crystal, symmetry, functional, volume [Å³/atom], expt.
alpha-Pt2Si, -, DFT (PBEsol), 15.2, volume 15.49 Å³/atom (diffraction)
MgBr2, #12, PBE+D3(BJ), 26.3, -
4H-SnS2, -, PBE+D3(BJ), 22.5, -
ordered RuGe0.5Si0.5, #4, DFT (PBE), 14.0, -
NiPdFeMn, #25, DFT (PBEsol), 12.5, -
Sn4Ni3Co3S4, #8, DFT-LDA, 15.0, -
Zn3SSe2, Cmc21, Stillinger-Weber (force field), 21.9, -
Ca2Si2As3Br3, Cm, DFT (PBEsol), 26.8, -